Calculated properties

| Compound | Symmetry | System | experiment | Method | Result |
|---|---|---|---|---|---|
| C | - | sheet, +2% uniaxial strain in its plane, at right angles to a shortest lattice vector | - | GGA-PBE | E(ε) − E(0) 10.80 meV per atom; σ$_{2D}$ (uniaxial, tensile positive) 6.559 N/m |
| Ga3Al2PAs4 | R3m | - | - | GFN1-xTB (tight binding) | mean atomic volume 23 Å^3/atom |
| K$_{3}$W$_{4}$O$_{12}$ | #229 | at 8 GPa | - | r²SCAN | electronic DOS in a window of about ±0.4 eV centered on the Fermi energy 0.168 states/eV per atom |
| AlGaP$_{2}$ | #115 | - | - | TPSS | mean atomic volume 21 Å^3/atom |
| HfTiZr$_{2}$O$_{8}$ | #111 | -1% uniaxial strain along [001] | - | PET-OMAD-S (machine-learned potential) | E(ε) − E(0) 0.992 meV per atom; uniaxial stress (+ tensile, − compressive) -3.038 GPa |
| Ni$_{2}$InSn | #225 | - | - | GGA-PBEsol | heat of formation 0.0 eV atom⁻¹ |
| LaYTa2O8 | C2 | - | - | r²SCAN | heat of formation -3.5 eV atom⁻¹ |
| M'-yttrium tantalate | - | -1% uniaxial strain along [001] | unstrained YTaO4 (P2/c): volume 12.21 Å³/atom (diffraction) | PET-OMAD-S (machine-learned potential) | mean atomic volume 12 Å^3/atom |
| TaSnS$_{4}$ | #65 | - | - | GGA-PBEsol | electronic DOS in a window of about ±0.2 eV centered on the Fermi energy 0.278 states/eV per atom |
| alpha-molybdenum disilicide | - | - | - | MACE-MPA-0 (machine-learned potential) | lowest zone-center optical phonon frequency (negative if imaginary) 254.9 1/cm |
| nickel orthotellurate | #146 | -2% biaxial strain in the (0001) plane | Ni3TeO6 (R3): optical gap 2.6 eV (roughly, the onset of strong interband transitions, at 4.2 and 300 K, from optical transmittance, on a single crystal) | GGA-PBEsol | calculated band gap 0.2 eV |
| HfSiC2 | P3m1 | -2% uniaxial strain along [0001] | - | GGA-PBEsol | calculated band gap 1.4 eV |
| tetragonal BeZnSnGeP4 | I-4 | +0.75% [001]/[110] shear strain | - | GGA-PBEsol | mean distance to the closest neighbouring atom 2.251 angstrom; smallest first-neighbour distance of beryllium 2.160 angstrom; largest Be–ligand distance in the first coordination shell 2.169 angstrom |
| NbPBr | P-6m2 | -0.75% biaxial strain in the (0001) plane | - | rev-vdW-DF2 | calculated band gap 0.0 eV |
| Ni$_{3}$PtSi$_{4}$ | #6 | - | - | PET-MAD-S 1.6 (machine-learned potential) | mean atomic volume 13 Å^3/atom |
| Ti$_{4}$TeS$_{3}$ | #187 | +1.5% shear strain between [1-100] and [11-20] | - | GGA-PBE | electronic DOS in a window of about ±0.2 eV centered on the Fermi energy 0.624 states/eV per atom; E(ε) − E(0) 0.671 meV per atom; shear stress 0.876 GPa |
| HfSnO$_{4}$ | #166 | at 5 GPa | - | HSE06@PBE | calculated band gap 4.0 eV |
| LaAgO$_{2}$ | #166 | - | - | r²SCAN | calculated band gap 3.3 eV |
| CaSnPbCl6 | P312 | - | - | GGA-PBE | effective mass of electrons 0.61 m_0 |
| WSiC$_{2}$ | #186 | - | - | PET-OMat-S (machine-learned potential) | mean atomic volume 12 Å^3/atom |
| Hg$_{3}$Zn$_{3}$S$_{5}$Se | #156 | - | - | MACE-MPA-0+D3(BJ) (machine-learned potential) | elastic tensor component C$_{44}$ 14.39 GPa |
| Hf3Ti2N5 | Immm | - | - | GGA-PBEsol | electronic DOS in a window of about ±0.2 eV centered on the Fermi energy 0.343 states/eV per atom |
| zircon-type scandium phosphate | #141 | -1.5% uniaxial strain along [110] | - | PET-MAD-S 1.6 (machine-learned potential) | E(ε) − E(0) 0.800 meV per atom; uniaxial stress (+ tensile, − compressive) -1.654 GPa |
| Pb2ZrSnO6 | R3m | at 7.5 GPa | - | CHGNet 0.3.0 (machine-learned potential) | H − H(Fm$\bar{3}$m) -14.27 meV per atom |
| ZrGa$_{8}$ | #139 | - | - | PET-OMAD-S (machine-learned potential) | mean atomic volume 17 Å^3/atom |
| gallium(III) oxide | #115 | - | Ga2O3 (α (corundum), R-3c): density 6.4762 g/cm³ (297 K, X-ray density) | GGA-PBEsol | mass density 5.511 g/cm³; mean distance to the closest neighbouring atom 2.022 angstrom; length of lattice vector a 3.413 angstrom; cell parameter along the c axis 4.848 angstrom; ⟨d$_{NN}$⟩ (Ga site, 6-fold coordination) 2.057 angstrom |
| MnCoPdNi | #47 | -1% biaxial strain in the (001) plane | - | GGA-PBEsol | mean atomic volume 12 Å^3/atom |
| HfPtSe4 | P2/m | - | - | MACE-MPA-0+D3(BJ) (machine-learned potential) | G$_{Hill}$ 17.60 GPa; Hill-averaged Young's modulus 46.37 GPa |
| bcc tantalum | - | at 2 GPa | - | r²SCAN | electronic DOS in a window of about ±0.2 eV centered on the Fermi energy 1.250 states/eV per atom; average Fermi velocity 6.202 10⁵ m/s |
| ZrTa3Nb4N8 | P3m1 | - | - | r²SCAN | mean atomic volume 11 Å^3/atom |
| La$_{3}$TaO$_{7}$ | #65 | - | La3TaO7 (orthorhombic weberite, Cmcm): band gap 4.6 eV | vdW-DF-cx | calculated minimum vertical band gap 3.657 eV |
| Zr$_{12}$Mn$_{5}$Bi | #71 | - | - | GGA-PBE | heat of formation -0.1 eV atom⁻¹ |